Simulation summary

Compound	Symmetry	System	lab value	Theory	Remark	Result
TiN	P-6m2	-	TiN (Fm-3m): volume 9.49 Å³/atom (diffraction)	SevenNet-l3i5 (machine-learned potential)	-	atomic volume 9.9 Å^3/atom
Ru2Ag2Co	R3m	spins 120° spiral	-	DFT-PBEsol	-	computed E_g 0.00 eV
SrLa2Al2Ge4	P1	ordered variant in Cm	-	DFT-HSE06	-	computed E_g 0.00 eV
Cu3InSn3Bi	Pmm2	at p = 1.5 GPa	-	DFT-r2SCAN	-	a-axis lattice constant 4.398 Å; lattice constant b 8.187 Å; cell parameter along the c axis 4.943 Å; ρ 8.123 g/cm^3; mean distance to the closest neighbouring atom 2.664 Å; shortest Cu nearest-neighbour distance 2.513 Å
Pu2C3-type Y2C3	-	+2.4% uniaxial strain parallel to [001]	-	rev-vdW-DF2	-	D(E) averaged from about 0.4 eV below to about 0.4 eV above E_F 0.361 states/eV per atom
SrGa2	P6/mmm	+1.5% uniaxial strain parallel to [1-100]	-	DFT-r2SCAN	-	computed E_g 0.00 eV
SnC2O4	C2/c	-	-	DFT (LDA)	-	computed E_g^dir 2.397 eV
Ti2Mo2AgCu3	P4mm	-	-	DFT-r2SCAN	-	atomic volume 14.6 Å^3/atom
Zr4PbC2Se	P-6m2	-	-	DFT-r2SCAN	-	D(E) averaged from about 0.2 eV below to about 0.2 eV above E_F 0.332 states/eV per atom
Mg4Pd3Cu	R-3m	-	-	PET-OMat-S (machine-learned potential)	-	B_0 86 GPa
D022 VPd3	I4/mmm	-	-	DFT-HSE06	doubtful: it includes the strain energy of another functional's geometry	formation energy -0.38 eV/atom
SnW2S8	P-3m1	-	-	MS0	doubtful: it includes the strain energy of another functional's geometry	formation energy -0.02 eV/atom
ordered Zr0.5Ti0.5N	C2	(010) plane strained biaxially by -4.5%, remaining dimensions unchanged	-	DFT-r2SCAN	-	D(E) averaged from about 0.4 eV below to about 0.4 eV above E_F 0.348 states/eV per atom; strain energy 100.3 meV/atom; average in-plane normal stress (+ tensile, − compressive) -36.66 GPa
Zr5WZn2	I4/mmm	in the Ti5WZn2 lattice	-	PET-OMAD-S (machine-learned potential)	-	elastic constant C44 79.27 GPa; polycrystalline Poisson's ratio ν (Hill average) 0.419; polycrystalline longitudinal sound velocity 5.217 km s⁻¹; polycrystalline transverse sound velocity 1.944 km s⁻¹; θ_D from elastic constants 263.5 K
SrMgSn2O6	R3	on the lattice of MgCdSn2O6	-	vdW-DF-cx	doubtful	reciprocal of the direction-averaged inverse hole effective mass 2.776 m0
CaAg2Se4	I41/a	-	-	DFT-r2SCAN	-	computed E_g 0.00 eV
Mo6Al7	R-3m	+2% uniaxial strain along [0001]	-	DFT-r2SCAN	-	⟨ε_⊥⟩ -0.403 %
MgMnRu2	R-3m	(0001) plane strained biaxially by +3%, remaining dimensions unchanged	-	PBEsol+DMFT	-	maximum dynamically screened moment of a d shell in the paramagnetic state 2.962 μ_B; largest instantaneous d-shell magnetic moment 3.284 μ_B
SrAu2	P6/mmm	-	-	DFT-r2SCAN	doubtful	ρ 10.44 g/cm^3
CaBi2TiO6	R3	-	-	DFT-HSE06	-	computed E_g^dir 4.254 eV; reciprocal of the direction-averaged inverse hole effective mass 2.669 m0
Co3Ni	Pmmn	-	-	DFT-HSE06	doubtful: it includes the strain energy of another functional's geometry	formation energy -0.01 eV/atom
Mn3Cr3Ge2	R32	-	-	DFT-HSE06	without LO-TO splitting	highest optical phonon frequency at Γ 336 cm^-1
Ga2STe2	C2/m	-	-	rev-vdW-DF2	-	atomic volume 30.4 Å^3/atom
V2NiAl2B2	Cmmm	-	-	SevenNet-l3i5 (machine-learned potential)	-	G_VRH 95.25 GPa; Young's modulus (Voigt–Reuss–Hill average) 241.3 GPa; polycrystalline Poisson's ratio ν (Hill average) 0.267; polycrystalline longitudinal sound velocity 7.594 km s⁻¹; polycrystalline transverse sound velocity 4.284 km s⁻¹; θ_D from elastic constants 642.0 K